According to HSE06 hybrid DFT, rhombohedral BGa3Al3Sb7 [R3m, no. 160] has a calculated band gap of 0.0 eV.

According to MS1, WC-type molybdenum phosphide ((11-20)-plane biaxial strain: +2%, cell clamped out of plane) has a density of states within about 0.2 eV of the Fermi level of 0.389 states/eV per atom, a mean Fermi velocity of 6.185 10⁵ m/s, an energy relative to the unstrained cell of 19.57 meV/atom and a mean in-plane stress, positive in tension of 10.79 GPa.

According to HSE06 hybrid DFT, rhombohedral cadmium hafnate [R3c, no. 161] (R3 ordered phase, 100% dissimilar pairs) has a density of 8.878 g/cm³ and a mean distance to the nearest neighbour of 2.084 Å.

At the PET-OMat-S (machine-learned potential) level, tetragonal Cr5Ir [P4/mmm, no. 123] (remark: without LO-TO splitting) shows a highest zone-center phonon frequency of 313 cm-1.

At the DFT-LDA level, hexagonal RbFeI3 [P6_3/mmc, no. 194] (magnetic configuration: parallel) shows a density of states within about 0.4 eV of the Fermi level of 0.704 states/eV per atom, a spin polarisation near the Fermi level of -90.76 % and a largest spin moment on one atom of 3.336 μB.

According to MACE-MPA-0 (machine-learned potential), hexagonal CuCoS2 [P6_3/mmc, no. 194] has an elastic constant C44 of 22.75 GPa, a Poisson's ratio (Hill average) of 0.316, a longitudinal speed of sound in a polycrystal of 5.101 km/s, a transverse speed of sound in a polycrystal of 2.645 km/s and an elastic Debye temperature of 349.7 K.

At the DFT (PBEsol) level, Sc2S3 [Fddd] (-0.8% uniaxial strain along [001]) shows a calculated smallest direct gap of 0.796 eV. As measured, unstrained Sc2S3 (Fddd) has a band gap of 2.53 eV (powder, diffuse reflection spectroscopy).

At the DFT (PBEsol) level, BaMnAlIn2 [P4/mmm] shows a lowest optical phonon at the zone centre (negative if imaginary) of 65.61 cm⁻¹.

According to HSE06 hybrid DFT, orthorhombic dinickel nitride [Pbcn, no. 60] has a lowest optical phonon at the zone centre (negative if imaginary) of -124.1 cm⁻¹.

According to HSE06 hybrid DFT, tetragonal HfTaGe [I4/mmm, no. 139] has a formation energy of -0.7 eV/atom.

According to HISS, tetragonal BaPbO2 [P4/mmm, no. 123] has a calculated smallest direct gap of 1.493 eV, a hole mass (harmonic mean over directions) of 0.212 m_e, a shear modulus (Hill average) of 43.10 GPa, a Young's modulus (Hill average) of 111.9 GPa, an elastic constant C11 of 143.2 GPa and an elastic constant C12 of 71.60 GPa.

According to r2SCAN meta-GGA, Ca2ZrSnS6 [P21/c] (+0.8% biaxial strain in the (001) plane) has a volume of 22 Å³/atom.

According to HSE06 hybrid DFT, rhombohedral Al5As2Sb3 [R-3m, no. 166] has a density of states within about 0.2 eV of the Fermi level of 0.321 states/eV per atom.

According to HSEsol, PuS [P63/mmc] (started as wurtzite) has a net magnetic moment of 3.0 μB/atom.

At the MACE-MPA-0 (machine-learned potential) level, rhombohedral AgSn2Sb [R-3m, no. 166] shows a volume of 27 Å³/atom.

According to r2SCAN meta-GGA, cubic TiCoPtZn [F-43m, no. 216] (remark: not the ground state) has a density of 11.09 g/cm³, a mean distance to the nearest neighbour of 2.614 Å, a lattice constant a of 6.037 Å and a mean distance from the Pt site to its 8 nearest neighbours of 2.614 Å.

At the revTPSS level, orthorhombic ZrV2N [Cmmm, no. 65] shows a calculated band gap of 0.0 eV.

At the HSE06 hybrid DFT level, monoclinic AgKIn2O2 [Cm, no. 8] shows a calculated band gap of 0.0 eV.

At the r²SCAN+rVV10 level, alpha-arsenic shows a calculated band gap of 0.0 eV. As measured, As (Cmce) has a band gap of 0.29 eV (quoted from a scanning tunnelling study).

At the SevenNet-0 (machine-learned potential) level, monoclinic CuHgF5 [C2/m, no. 12] shows a bulk modulus of 38 GPa.

According to GW (G0W0@r²SCAN), monoclinic C2Cl3N [P2_1/c, no. 14] (under 1.5 GPa pressure) has a calculated smallest direct gap of 7.533 eV.

According to HSE12s, tetragonal TaPd [P4/mmm, no. 123] has an elastic constant C13 of 151.6 GPa, an elastic constant C33 of 365.4 GPa, an elastic constant C44 of 118.6 GPa, a Poisson's ratio (Hill average) of 0.351, a longitudinal speed of sound in a polycrystal of 4.637 km/s and a transverse speed of sound in a polycrystal of 2.222 km/s.

According to vdW-DF2, BaLaFeTaO6 [I-4] has a net magnetic moment of 0.4 μB/atom.

At the PET-OMat-S (machine-learned potential) level, tetragonal Hf7Mo [I4/mmm, no. 139] shows an elastic constant C11 of 133.1 GPa, an elastic constant C12 of 61.61 GPa, an elastic constant C13 of 93.73 GPa, an elastic constant C33 of 104.0 GPa and an elastic constant C44 of -166.8 GPa.

At the HSE06+D3(BJ) level, monoclinic MnPdO4 [C2/m, no. 12] shows a calculated band gap of 2.6 eV.

At the vdW-DF-cx level, BaLa2Ir [R-3m] (+1% biaxial strain in the (0001) plane) (remark: doubtful) shows a mean Fermi velocity of 2.990 10⁵ m/s.

According to r2SCAN meta-GGA, trigonal ZrTiVN3 [P3m1, no. 156] ((0001) in-plane biaxial strain of +0.8%) has a lattice constant a of 3.092 Å, a lattice constant c of 7.373 Å, a density of 6.313 g/cm³, a mean distance to the nearest neighbour of 2.144 Å, a shortest distance from N to its first shell of neighbours of 2.116 Å and a longest distance from N to its first shell of neighbours of 2.255 Å.

At the DFT (PBEsol) level, Hf4MoSi3 [I4/mcm] (+1.6% biaxial strain in the (110) plane) shows a density of states within about 0.4 eV of the Fermi level of 0.561 states/eV per atom, an energy relative to the unstrained cell of 9.486 meV/atom and a mean in-plane stress, positive in tension of 5.404 GPa.

According to r2SCAN meta-GGA, orthorhombic MgZn5S6 [C222, no. 21] (-1% [001] uniaxial strain) has a longest distance from Mg to its first shell of neighbours of 2.419 Å and a mean transverse strain of 0.390 %.

At the r2SCAN meta-GGA level, tetragonal K4Zn4As2BiSb [I4mm, no. 107] shows a volume of 27 Å³/atom.

According to EAM (force field), hexagonal Ti2TaCu6 [P6/mmm, no. 191] has a bulk modulus of 120 GPa.

According to DFT (PBEsol), Sc4ZrTaCo6 [I4/mmm] has a transverse speed of sound in a polycrystal of 2.804 km/s and an elastic Debye temperature of 380.6 K.